Computed values

Formula	Space group	System	Theory	Remark	Volume [Å³/atom]	expt.
β-C₂CuRb	-	-	PBEsol	-	24	volume = 24.47 Å³/atom (diffraction)
rhombohedral Bi₆NbO₁₂	R3̄	-	PBEsol	-	15	-
rhombohedral NO₃Zr₆	R32	R32 atomic arrangement with 50% mixed pairs	PBEsol	-	14	-
orthorhombic PtRu₇	Fmm2	+1% [010] uniaxial strain	r²SCAN	-	14	-
orthorhombic BCo	Pnma	-	HSE06	-	7	volume = 7.86 Å³/atom (diffraction)
cubic AuHf₃N	Pm3̄m	+2% equibiaxial strain in (110)	r²SCAN	-	17	-
monoclinic S₂SnWY₄	P2/m	-	WC	-	23	-
orthorhombic Ge₃Si₄Sn	Amm2	under 1 GPa pressure	LDA	-	22	-
tetragonal Ag₄Al₃	I4mm	-1.2% equibiaxial strain in (001)	PBEsol	-	16	-
monoclinic GeNi₄Si₃Ti₄	Pm	+0.5% [100] uniaxial strain	PET-OMat-S (machine-learned potential)	-	13	-
C4H6S	C2/c	-	r2SCAN+D3(BJ)	doubtful: two programs disagree under rVV10	10	-
Mn3FePt4	P4/mmm	-	PBEsol	not the ground state	14	-
monoclinic Se₅TeV₃	Cm	-	r2SCAN+D3(BJ)	doubtful: a missing or small moment may come from starting with too little spin, or none	20	-
MoPd4	R-3m	-	r²SCAN	-	15	-
tetragonal CSn₁₃	I4̄m2	-	PET-OMat-S (machine-learned potential)	-	33	-
hcp Ru	P63/mmc	-	r²SCAN	-	14	volume = 13.55 Å³/atom (diffraction)